Calculated properties

When ScIr3 [Pm-3m] (fixed VIr3 cell) is calculated with r2SCAN, the average nearest-neighbor distance is 2.698 Å and the mean distance d_avg of the 12 nearest atoms from the Sc site is 2.698 Å. We ran HSE06 on SrTaP2O8 [C2/m] (biaxially strained by +2% in the (001) plane) and found that its calculated band gap is 0.0 eV. We ran PET-MAD-S 1.6 (machine-learned potential) on Sr2IrPtGe6 [Amm2] and found that its shear modulus (VRH average) is 34.42 GPa, its Young's modulus (Voigt–Reuss–Hill average) is 90.48 GPa, its highest Gamma-point phonon wavenumber of the calculated cell is 239.3 cm-1, its alloy formation enthalpy from the I4mm parent compounds SrIrGe3 and SrPtGe3 is -4.008 meV per atom, its Poisson's ratio (Voigt–Reuss–Hill average) is 0.314 and its polycrystalline longitudinal elastic wave velocity v_l is 3.958 km/s. When BaCaPt2N2 [P-4m2] is calculated with rev-vdW-DF2 (remark: doubtful: it includes the strain energy of another functional's geometry), the formation energy from the elements is -0.8 eV/atom. We ran r2SCAN on ScAlN2 [P3m1] (under uniaxial strain of -2.25% in the [11-20] direction) and found that its strain energy is 3.994 meV per atom and its uniaxial tensile stress (negative in compression) is -4.647 GPa. When AlSbO4 [Cmmm] is calculated with HSE06, the calculated band gap is 3.7 eV. We ran r2SCAN on CaWO3 [R-3c] and found that its volumetric mass density is 7.602 g/cm3, its average nearest-neighbor distance is 2.071 Å, its a is 5.578 Å and its mean distance d_avg of the 6 nearest atoms from the W site is 1.993 Å. We ran r2SCAN on MgGa2SnAs4 [I-42m] and found that its average electron effective mass is 0.06 mₑ. We ran MACE-MPA-0+D3(BJ) (machine-learned potential) on LaYTa2O8 [P2] and found that its cell volume per atom is 13 Å3/atom. When MgCoGa [I4mm] (fixed MgRuGa cell) is calculated with optB88-vdW, the density of states within about 0.2 eV of the Fermi energy is 0.582 states/eV per atom, the average band velocity magnitude at E_F is 3.960 10⁵ m/s, the spin polarization near the Fermi level is -5.90 % and the largest atomic spin magnetic moment is 0.648 Bohr magnetons. We ran PET-OMat-S (machine-learned potential) on TaNb2Mn3 [P4/mmm] and found that its formation energy from the elements is -0.2 eV/atom. When CrPdNi4 [F-43m] is calculated with AM05 (remark: not the ground state), the density of states within about 0.4 eV of the Fermi energy is 1.749 states/eV per atom, the spin polarization near the Fermi level is 43.63 % and the largest atomic spin magnetic moment is 2.727 Bohr magnetons. We ran r2SCAN on SrB2O4 [Cccm] (fixed CaB2O4 cell) and found that its static k value is 7. We ran HSE06+D3 on rhombohedral Se [R-3] (under an applied pressure of 8 GPa) and found that its cell volume per atom is 21 Å3/atom. Experiment gives Se (R-3) at ambient pressure a volume of 27.51 Å³/atom (diffraction). We ran HSE06 on MgNi3S4 [P-43m] (under +4.5% shear between [001] and [110]) and found that its calculated band gap is 0.0 eV. We ran r²SCAN+SOC on ScPt2Zn [I4/mmm] and found that its cell volume per atom is 16 Å3/atom. We ran HSE06 on Sr2YBiO6 [C2/m] and found that its calculated E_g (direct) is 3.761 eV. When BaIn2AgZn [I4mm] (fixed BaMg2AgZn cell) is calculated with SevenNet-l3i5 (machine-learned potential), the wavenumber of the lowest-lying optical phonon at the Brillouin zone centre (negative if imaginary) is 55.59 cm-1. We ran PET-MAD-S 1.6 (machine-learned potential) on Ca2Y4Pt5Au [I4/mmm] and found that its formation energy from the elements is -1.2 eV/atom. We ran HSE06 on ZrTiZnN [P2/m] and found that its cell volume per atom is 15 Å3/atom. When WCr2 [Fmmm] is calculated with PBEsol, the cell volume per atom is 13 Å3/atom. We ran PBEsol on Y3Sc2AlN6 [P3m1] and found that its cell volume per atom is 12 Å3/atom. We ran rVV10 on ScSb3Se6 [R3m] and found that its cell volume per atom is 27 Å3/atom. We ran BEEF-vdW on BaLa3 [P4/mmm] and found that its formation energy from the elements is 0.1 eV/atom. When eta-Mn3N2 [I4/mmm] is calculated with HSE06, the magnetization M is 0.0 μ_B/atom. When CaZnSi3 [I4mm] is calculated with PBEsol, the phonon-limited basal-plane resistivity at room temperature is 12.93 μΩ cm, the ρ_c (phonon-limited, 300 K) is 90.09 μΩ cm, the electron-phonon coupling parameter is 0.737 and the mean free path of electrons at room temperature is 7.024 nm. When In4NPSb2 [I-4] is calculated with r2SCAN, the highest Gamma-point phonon wavenumber of the calculated cell is 470.7 cm-1. We ran r²SCAN-L on B2NP [I-42d] and found that its hole effective mass (harmonic mean over directions) is 0.844 mₑ. We ran v2-sregTM on Cu2SnGeO6 [Pmm2] (remark: not the ground state) and found that its magnetization M is 0.2 μ_B/atom. We ran PET-MAD-S 1.6 (machine-learned potential) on AgHg2TlSe2S2 [Cm] (remark: without LO-TO splitting) and found that its highest optical phonon frequency at Γ is 258 cm-1. When P3Cl [Cmc21] is calculated with rVV10 (remark: doubtful), the formation energy from the elements is 0.0 eV/atom. When V2NbMoSi4 [Pmm2] is calculated with PBEsol, the cell volume per atom is 14 Å3/atom.